DFT results

A two-dimensional (2D) nanosheet of CdMnCl₄ (uniaxial strain of -1% in the sheet plane, transverse to the shortest primitive vector) was studied in HSE06, where its EA equals 3.11 eV.
Hf₃SnO₈ (space group Amm2, orthorhombic) (-1.5% uniaxial deformation along [001]) was studied in PBE, where its computed Eg^dir equals 2.962 eV.
NbW (space group R-3m) was studied in MACE-MPA-0 (machine-learned potential), where its relative energy E_rel (reference: Cmme structure) equals 385.0 meV atom⁻¹.
Sn₂PbSi (space group R3m, rhombohedral) was studied in PBE, where its cell volume per atom equals 33.6 A^3/atom.
B20 CoSi (space group P2₁3, cubic) was studied in LDA (remark: without LO-TO splitting), where its highest phonon wavenumber at q = 0 (without LO–TO splitting) equals 452 1/cm. Experimentally, it has a highest zone-centre phonon of 423.4 cm⁻¹ (B20 cubic, single crystal, 40 K, inelastic neutron scattering).
Within PBEsol, PbSiF6 (space group R-3) (+1% biaxial strain in the (10-10) plane) is found to have a computed band-gap energy of 5.65 eV.
Ga3N2P (space group P63mc) (at 1.5 GPa) was studied in PBEsol, where its unit-cell parameter a equals 3.370 angstrom, its lattice parameter c equals 16.87 angstrom, its density ρ equals 5.366 g/cm3, its average nearest-neighbor distance ⟨dNN⟩ equals 2.007 angstrom, its d_min(P–first shell) equals 2.219 angstrom and its largest P–ligand distance in the first coordination shell equals 2.344 angstrom.
ordered SnS₁.₅Se₀.₅ (space group P3m1, trigonal) (at 0.5 GPa) was studied in GW (G₀W₀@PBE), where its computed band-gap energy equals 1.18 eV.
Within AM05, Ni₇Al₂Pb₂ (space group P6̄m2, hexagonal) is found to have a cell volume per atom of 13.5 A^3/atom.
Within PBEsol, Bi₂O₂S (space group I4/mmm, tetragonal) is found to have a computed Eg^dir of 1.600 eV.
Within PBE, Mo7CrN8 (space group Cm) (-1% biaxial strain in the (001) plane) is found to have a density of states within about 0.4 eV of the Fermi energy of 0.450 states/eV per atom, a ΔE vs. the undeformed cell of 3.354 meV atom⁻¹ and an average in-plane stress (tensile positive) of -5.510 GPa.
TaSeS (space group P6̄m2, hexagonal) was studied in PBE+D3(BJ) (remark: doubtful), where its density of states within about 0.4 eV of the Fermi energy equals 0.627 states/eV per atom.